Computed values

DFT (PBEsol) gives the (100) surface of SrAl4 [I4/mmm] (8.8 Å film) a work function of 3.77 eV. In the lab, SrAl4 (body-centred tetragonal, I4/mmm) shows a work function of 3.05 eV (film, (001) face, UPS secondary electron cutoff).
DFT (PBE) predicts that the (001) surface of Mo3W2 [C2/m, No. 12] (8.1 Å thick film) has a work function of 4.07 eV.
DFT (PBE) gives a sheet of MoNbSe4 a work function of 5.45 eV.
DFT-LDA predicts that the (010) surface of MoW2 [Fmmm, No. 69] (4.5 Å thick film) has a work function of 4.56 eV.
r2SCAN meta-GGA predicts that the (100) surface of TiGeSi [Fdd2, No. 43] (4.9 Å thick film) has a work function of 4.75 eV.
r2SCAN meta-GGA gives the (010) surface of MoGeO4 [Cmmm] (13.4 Å film) (remark: not the ground state) a work function of 5.37 eV.
rev-vdW-DF2 predicts that the (100) surface of Ti2SeS [Imm2, No. 44] (8.2 Å thick film) has a work function of 3.93 eV.
PBE+D3(BJ) predicts that a sheet of MoYSe3 [P3m1, No. 156] (1-layer slab) (remark: doubtful) has a work function of 5.92 eV.
DFT-LDA predicts that a sheet of VPBr [P63mc, No. 186] (1-layer slab) (remark: doubtful) has a work function of 4.16 eV.
DFT (PBE) gives the (010) surface of NiPtGe2 [Pmc21, No. 26] (18.2 Å thick film) a work function of 4.71 eV.
r2SCAN meta-GGA gives the (11-20) surface of NiCoGeSi3 [R3m, No. 160] (3.8 Å thick film) a work function of 4.67 eV.
WC predicts that the (001) surface of rock-salt ScN [Fm-3m] (13.5 Å film) has a work function of 3.56 eV.
DFT (PBE) gives a (110) film of NiTiGe2 (ca. 10 Å thick, in the ordered crystal's own setting, outermost Ni sites occupied by Ir) a work function of 4.50 eV.
DFT-LDA predicts that the (001) surface of Au2Mn [I4/mmm, No. 139] (4.3 Å thick film) has a work function of 4.83 eV.
DFT-LDA predicts that the (100) surface of orthorhombic ruthenium diboride (5.7 Å thick film) has a work function of 5.34 eV.
r²SCAN+D3(BJ) predicts that the (001) surface of Ca2CuO3 [Immm] (12.0 Å film) has a work function of 2.66 eV.
DFT (PBE) gives the (001) surface of alpha-iron (7.0 Å thick film) a work function of 3.54 eV. In experiments on it, the work function is 4.67 eV ((001) face).
DFT (PBE) gives the (100) surface of TiHfN [Pmn21, No. 31] (7.9 Å thick film) a work function of 3.22 eV.
DFT-LDA gives the (10-10) surface of Sn2AgAu [P-3m1, No. 164] (7.4 Å thick film) a work function of 4.44 eV.
DFT (PBE) predicts that the (110) surface of Mo6C5 [C2/m, No. 12] (8.9 Å thick film) has a work function of 4.04 eV.
DFT (PBE) predicts that the (10-10) surface of GaRhHf [P-62m, No. 189] (18.8 Å thick film) has a work function of 4.18 eV.
DFT-LDA predicts that a (111) film of chromium metal (ca. 7 Å thick) has a work function of 4.46 eV.
DFT-LDA gives a (110) film of hafnium monocarbide (thickness ≈ 14 Å, Zr substituted for the outermost Hf) a work function of 3.70 eV.
DFT-LDA gives the (110) surface of tetrataenite (FeNi) (8.7 Å thick film) a work function of 4.67 eV.
DFT (PBEsol) predicts that a (001) film of Ag2In5 (about 7 Å thick ({210} on the underlying cubic axes), with Al for the outermost In) has a work function of 4.29 eV.
DFT (PBE) gives the (110) surface of Heusler ScCu2In [Fm-3m] (9.1 Å film) a work function of 4.02 eV.
rev-vdW-DF2 gives the (110) surface of ZrHfC2 [P4/mmm, No. 123] (9.2 Å thick film) a work function of 4.19 eV.
DFT (PBE) gives the (110) surface of CoRuSi4 [C2/m, No. 12] (10.7 Å thick film) a work function of 4.83 eV.
DFT (PBEsol) predicts that the (001) surface of platinum diarsenide [C2/m, No. 12] (16.6 Å thick film) has a work function of 4.70 eV.
DFT (PBE) predicts that the (110) surface of Al2NiCo [P4/mmm, No. 123] (10.2 Å thick film) has a work function of 4.78 eV.
DFT (PBEsol) gives the (11-20) surface of CrTiC2 [R-3m, No. 166] (7.3 Å thick film) (remark: doubtful) a work function of 4.43 eV.
DFT (PBEsol) predicts that a (001) film of VC (about 8 Å thick, with W for the outermost V) has a work function of 4.49 eV.